1. ZnWN2 (P63mc): HSE volume 10.5 Å³/atom
2. In3GaO6 (Ia-3): HSE volume 12.2 Å³/atom
3. LiN3 (C2/m): r2SCANh volume 10.7 Å³/atom
4. Y2TaReB8 (Pmc21): r²SCAN volume 10.6 Å³/atom
5. Cs4Al2O4(O2) (C2/m): r2SCAN0 volume 21.0 Å³/atom
6. Ho3AsSeS (C2/m): r2SCAN+rVV10 volume 22.3 Å³/atom
7. Hf2MoC2N (P63/mmc): r²SCAN volume 11.3 Å³/atom
8. tetragonal scheelite BiVO4: r²SCAN volume 12.7 Å³/atom; vs experimental value: BiVO4 (Pbcn): volume 13.44 Å³/atom (diffraction)
9. Mo4Sb6Te17 (P312): r2SCAN+rVV10 volume 30.9 Å³/atom
10. CuMgAuGeTe4 (I-4): HSE06+D3 volume 28.2 Å³/atom
11. RbSi3As3 (Pmn21): r2SCAN+rVV10 volume 26.1 Å³/atom
12. V2Be3Si (R-3m): r²SCAN volume 10.2 Å³/atom
13. SrLaCuS3 (Pnma): HSE volume 22.4 Å³/atom
14. SrO2 (Cmce): rev-vdW-DF2 volume 14.6 Å³/atom; vs experimental value: SrO2 (I4/mmm): volume 13.76 Å³/atom (diffraction)
15. Ti5V2O13 (P-1): r2SCANh volume 10.3 Å³/atom
16. CaNiPb3 (Pm-3m): r²SCAN volume 27.8 Å³/atom
17. BaHgCdSb2 (Pnma): HSE06+D3 volume 29.6 Å³/atom
18. Mn2Al3 (I4/mmm): r²SCAN volume 14.2 Å³/atom
19. MgCdGeO4 (Pnma): HSE volume 12.5 Å³/atom
20. Ti2MoC3 (Immm): r²SCAN volume 10.1 Å³/atom
21. Ca4LuO(BO3)3 (Cm): r²SCAN volume 12.2 Å³/atom
22. Li7AlGe2P6 (P1): r2SCANh volume 17.5 Å³/atom
23. wurtzite CdO (P63mc): r²SCAN volume 16.2 Å³/atom; vs experimental value: CdO (Fm-3m): volume 12.95 Å³/atom (diffraction)
24. Ca2Tm6CP6 (Fm-3m): r²SCAN volume 23.2 Å³/atom
25. MoSb2O6 (Aea2): r²SCAN volume 14.4 Å³/atom; vs experimental value: MoSb2O6 (P-1): volume 14.05 Å³/atom (diffraction)
26. Mg4BiSb2Te (R-3m): optB86b-vdW volume 29.1 Å³/atom
27. NiGa2 (Fm-3m): GGA-PBEsol volume 14.7 Å³/atom
28. CuBe4CoO6 (P-3m1): r2SCAN+U volume 7.8 Å³/atom
29. Sr2Te7O16 (P3): HSE volume 18.8 Å³/atom
30. HfTi2B6 (R-3m): r2SCAN+rVV10 volume 9.0 Å³/atom
31. Cu9Au5 (R-3m): r²SCAN volume 13.9 Å³/atom
32. Na3LiMg4Al2(PO4)6 (Cc): r²SCAN volume 9.8 Å³/atom